{"formula": "ZnF2", "sg": "Pbcn", "xc": "r2SCAN+U", "volume [Å³ per atom]": 11.3, "expt.": "ZnF2 (P42/mnm): volume 11.56 Å³/atom (diffraction)"}
{"formula": "Hf2B", "sg": "Pnma", "xc": "DFT (r2SCAN)", "volume [Å³ per atom]": 16.2}